Calculated properties

fluorite-type CoSi2 [Fm-3m], +0.8% biaxial strain in the (001) plane by vdW-DF2 => density of states within about 0.2 eV of the Fermi level 0.409 states/eV per atom, mean Fermi velocity 6.625 10⁵ m/s, energy relative to the unstrained cell 0.751 meV/atom, mean in-plane stress, positive in tension 1.184 GPa
lithium iodide [Fm-3m] by DFT (r2SCAN) => volume 26.9 Å³/atom; vs measured: volume = 27.00 Å³/atom (diffraction)
PbSnPAs [R3m] by PET-MAD-S 1.6+D3(BJ) (machine-learned potential) => lowest optical phonon at the zone centre (negative if imaginary) 35.67 cm⁻¹
protoenstatite (magnesium metasilicate), -3% biaxial strain in the (010) plane by DFT (LDA) => calculated band gap 4.85 eV; vs measured: unstrained MgSiO3 (enstatite, Pbca): band gap = 8.8 eV (300 K, normal-incidence specular reflectance)
GeTaCSn [P3m1] by DFT (LDA) => density of states within about 0.2 eV of the Fermi level 0.513 states/eV per atom
CdS₂Sn [P4/mmm], +3% uniaxial strain along [100], other dimensions held by PET-OMAD-S (machine-learned potential) (remark: without LO-TO splitting) => highest zone-center phonon frequency 194 cm-1
CdZnMn4O8 [F222], +1.5% biaxial strain in the (001) plane by DFT (PBEsol) => net magnetic moment 0.00 μB/atom
Cd5S2SeTe2 [R3m] by DFT (PBE) => calculated band gap 0.00 eV
Fe₂MnNi₅Pt₄ [Pmmm] by DFT (r2SCAN) => net magnetic moment 1.31 μB/atom
ReS₄Sn [P2/m], on the lattice of SnReSe4 by DFT (LDA) => net magnetic moment 0.10 μB/atom
C₂NbTa [Pmm2], on the lattice of TaNbN2 by DFT (PBEsol) => lowest optical phonon at the zone centre (negative if imaginary) 131.5 cm⁻¹
berndtite (stannic sulfide) [P-3m1], -3.6% biaxial strain in the (0001) plane, other dimensions held by r²SCAN+D3(BJ) => energy relative to the unstrained cell 35.61 meV/atom, mean in-plane stress, positive in tension -7.349 GPa
BiF₆NaRb₂ [P4/mmm], on the lattice of Cs2NaBiF6 by HSE06@PBE => calculated band gap 4.52 eV
ZrTaGe2 [Pmm2] by DFT (r2SCAN) => density of states within about 0.2 eV of the Fermi level 0.407 states/eV per atom
BrCl₄Na₅ [R-3m], +2.4% biaxial strain in the (0001) plane by DFT (LDA) => volume 22.0 Å³/atom
hcp elemental ruthenium [P6₃/mmc], -2.4% biaxial strain in the (10-10) plane, other dimensions held by PW91 => density of states within about 0.2 eV of the Fermi level 0.768 states/eV per atom, mean Fermi velocity 7.056 10⁵ m/s, energy relative to the unstrained cell 41.28 meV/atom, mean in-plane stress, positive in tension -21.48 GPa